Crystal; Symmetry; Case; Method; Remark; Result; observed
C2H2O4; P21/c; -; QSGW; -; theoretical E_gap 8.10 eV; -
TiPdZnIn; F-43m; -; HISS+SOC; -; "DOS within ~0.2 eV of E_F 0.380 states/eV per atom; mean carrier speed at the Fermi energy 5.392 10⁵ m/s"; -
Cd2SeS; P-4m2; (3,3) superlattice; DFT-r2SCAN; -; κ_L perpendicular to c at room temperature 7.623 W/(m·K); -
BiCrO3; R-3c; -; rVV10+U; not the ground state; total magnetic moment per atom 0.60 μB/atom; BiCrO3 (C2/c): saturation moment per atom = 0.01 μB (in a saturating field, approximate weak net moment of antiferromagnet, below 120 K)
CaAg2In; Fm-3m; -; r2SCAN+SOC; -; atomic volume 21.4 Å³/atom; -
ScZrSnN; P63mc; -; DFT-PBEsol; -; "elastic tensor component C33 234.3 GPa; elastic tensor component C44 89.68 GPa; ν (Hill average) 0.246; longitudinal sound speed in the polycrystalline material 6.019 km/s; polycrystalline transverse sound velocity 3.494 km/s; elastic Debye temperature θ_D 452.2 K"; -
Nb4Cr; R-3m; -; DFT-PBEsol; -; "elastic tensor component C33 213.7 GPa; elastic tensor component C44 57.40 GPa; ν (Hill average) 0.435; longitudinal sound speed in the polycrystalline material 5.136 km/s; polycrystalline transverse sound velocity 1.743 km/s; elastic Debye temperature θ_D 233.1 K"; -
Co3Ag2Cu3; P3m1; -; DFT (LDA); -; total magnetic moment per atom 0.59 μB/atom; -
TiNbPd4; Pmmm; -; PET-OMAD-S (machine-learned potential); -; formation energy from the elements -0.55 eV/atom; -
Hf2TiO6; C2/m; -; DFT-PBEsol; -; atomic volume 13.4 Å³/atom; -
Ir2Si3; P-3m1; -; DFT-PBEsol; without LO-TO splitting; top zone-centre optical mode 356 cm^-1; -
Zn2SiGeSe6; R3; uniaxial strain ∥ [0001]: +1.5%; DFT (LDA); -; "total energy per atom referenced to zero strain 0.454 meV/atom; uniaxial stress (tension positive) 0.447 GPa"; -
pyrite-type MgF2; -; pressurized to 2 GPa; PET-OMat-S (machine-learned potential); -; atomic volume 10.3 Å³/atom; MgF2 (P42/mnm) at ambient pressure: volume = 10.73 Å³/atom (diffraction)
Al2TaC3; P-3m1; -; DFT-HSE06; -; formation energy from the elements 0.06 eV/atom; -
TaAgAl; Imma; -; RPA@r2SCAN; -; formation energy from the elements 0.02 eV/atom; -
CrB-type YSi; Cmcm; -; DFT-r2SCAN; -; atomic volume 21.7 Å³/atom; -
SrAuAl3; I4mm; -; DFT-PBEsol; -; atomic volume 21.0 Å³/atom; -
BeZnS2; Pmc21; -; vdW-DF3-opt1; -; atomic volume 16.6 Å³/atom; -
Ni2AgGa2; P-3m1; -; LAK; -; DOS within ~0.2 eV of E_F 0.442 states/eV per atom; -
SrLa2Se2F4; I4/mmm; -; EV93; -; "average electronic part of the relative permittivity 4.817; directionally averaged long-wavelength refractive index 2.195"; -
Al4Si3GeP4; Cm; -; DFT-PBEsol; -; average electron effective mass 0.30 m0; -
Cd5S2Te3; Imm2; -; DFT-HSE06; -; theoretical E_gap 1.16 eV; -
SrCa5As3At3; Cm; pressurized to 6 GPa; DFT-r2SCAN; without LO-TO splitting; top zone-centre optical mode 252 cm^-1; -
InGa3As2N2; Pm; -; r2SCAN+D4; -; DOS within ~0.4 eV of E_F 0.075 states/eV per atom; -